Rb2CrSe3 (Cmcm); r²SCAN; calculated density: 4.07 g/cc; ΔE vs. competing phases: 60 meV per atom; cohesive energy (E_coh): 3.13 eV per atom; density of states at the Fermi energy: 0.41 per eV per atom
Li2CaSiO4 (I-42m); r2SCAN+rVV10; bulk modulus B: 107 GPa
Rh4Zn3As (P4/mmm), (100) surface; RPBE; adsorption energy of intact H2 (RPBE): -0.24 eV
EuTl3 (P63/mmc); r²SCAN; volume: 28.7 Å3/atom; vs experiment: EuTl3 (Pm-3m): volume = 26.26 Å³/atom (diffraction)
Pb2HfTiO6(100) slab (I4mm); r²SCAN; γ_surf: 0.98 J/m2
spinel ZnIn2O4 (Fd-3m); an optimally tuned hybrid with spin-orbit coupling; theoretical E_gap: 3.50 eV
Mn2VGe (Fm-3m); r²SCAN; calculated density: 6.95 g/cc; ΔE vs. competing phases: 1 meV per atom; cohesive energy (E_coh): 3.99 eV per atom; density of states at the Fermi energy: 0.24 per eV per atom
AgFe2GaTe4(102) slab (I-42m); r2SCAN+rVV10; γ_surf: 0.47 J/m2
Mg5SeS4 (I4/mmm); r²SCAN; bulk modulus B: 76 GPa
BaGd2O4 (Pnma); HSE06; formation energy per atom: -3.29 eV per atom
Rb2AgVS4 (Fddd); an optimally tuned hybrid (PBE-based); tuned fraction of short-range exact exchange: 30.5 %; mean-square spread of the Wannier orbital chosen for optimal tuning: 7.80 Å²
B6O (Cmcm); diffusion Monte Carlo on cohesion (with LDA's fixed nodes); E_coh (DMC): 6.33 eV per atom
LiBeAs (P4/nmm); the RPA on a second structure type (on r2SCAN's orbitals); RPA-calculated relative energy E_rel of the C1_b (half-Heusler) structure: 61 meV per atom
B2 PbS; r²SCAN; net magnetic moment μ: 0.00 Bohr magnetons per atom
Ba2NbO3N (Cmcm); HSE06; theoretical E_gap: 1.51 eV
PtIn(11-2) slab (C2/m); r²SCAN; γ_surf: 1.17 J/m2
H5As3O10 (P-1); r2SCAN+rVV10; calculated density: 3.63 g/cc; ΔE vs. competing phases: -21 meV per atom; cohesive energy (E_coh): 3.94 eV per atom
ZrFe4As2 (P42/mnm); r²SCAN; volume: 14.1 Å3/atom
Na4Mn2O5 (Fddd); r²SCAN; calculated density: 3.61 g/cc; ΔE vs. competing phases: -29 meV per atom; cohesive energy (E_coh): 4.18 eV per atom
Li2SbS3 (P-1); r²SCAN; calculated density: 2.93 g/cc; ΔE vs. competing phases: 55 meV per atom; cohesive energy (E_coh): 3.30 eV per atom
Y3Co4 (Immm); r²SCAN; bulk modulus B: 85 GPa
CdGa2SnAs4 (I-42m); r²SCAN; modulus of rigidity (G): 34 GPa; E: 87.3 GPa
Y2CTe (P63/mmc); r²SCAN; modulus of rigidity (G): 62 GPa; E: 151 GPa
Mg2GeSiP4 (I-4); the RPA on the bulk modulus (on r2SCAN's orbitals); RPA bulk modulus: 77.4 GPa